Simulation summary

ordered Zn$_{0.25}$Cd$_{0.75}$Se$_{0.25}$Te$_{0.75}$ (No. 25)
functional: PET-MAD-S 1.6 (machine-learned potential)
G$_{H}$: 15.55 GPa
polycrystalline Young's modulus (Hill): 41.52 GPa
Poisson's ratio (Hill): 0.335
longitudinal sound velocity v$_{l}$ (polycrystalline): 3.332 km s⁻¹
transverse sound velocity v$_{t}$ of the polycrystalline aggregate: 1.660 km s⁻¹
Debye characteristic temperature from elastic data: 175.1 K

YScSe$_{2}$ (No. 123)
functional: r2SCAN+rVV10
formation enthalpy: -1.92 eV/atom

CoNiCu$_{4}$ (No. 10)
functional: DFT-r2SCAN
net magnetization: 0.38 μ_B/atom

AgAuCuZn (No. 47)
functional: rMS-RPBEl
formation enthalpy: -0.11 eV/atom

Sc3Zn2Sn (P4/mmm)
functional: DFT-r2SCAN
formation enthalpy: -0.48 eV/atom

MgAl$_{2}$SeS$_{2}$Te (No. 1)
functional: DFT (LDA)
remark: doubtful
hole effective mass (harmonic mean over directions): 0.974 m_0

ZrIn$_{2}$Ga (No. 139)
functional: r2SCAN-L
volume per atom: 20.8 Å3/atom

ordered Ga$_{0.25}$Al$_{0.75}$N (No. 12), -1% biaxial strain in the (001) plane
functional: DFT-HSE06
calculated smallest valence-to-conduction band gap at the same k-point: 5.206 eV
observed: Ga0.25Al0.75N (alloy, wurtzite, P63mc): band gap = 5.25 eV (film, 300 K, deep-UV photoluminescence)

Zr2CoNi (P21/m), -1% biaxial strain in the (001) plane
functional: MACE-MPA-0 (machine-learned potential)
remark: without LO-TO splitting
highest Γ-point phonon frequency: 197 cm-1

GaAl$_{6}$BN$_{8}$ (No. 115), -1% biaxial strain in the (001) plane
functional: DFT-r2SCAN
E(ε) − E(0): 2.256 meV atom⁻¹
average in-plane stress (tensile positive): -3.484 GPa

KTlH$_{2}$Br$_{4}$ (No. 97)
functional: DFT-PBEsol
hole effective mass (harmonic mean over directions): 0.612 m_0
G$_{H}$: 7.27 GPa
polycrystalline Young's modulus (Hill): 18.88 GPa
elastic stiffness coefficient c$_{11}$: 28.76 GPa
elastic stiffness coefficient c$_{12}$: 16.04 GPa

Mg$_{3}$Pt$_{2}$In (No. 123)
functional: DFT-PBEsol
bulk modulus K: 80 GPa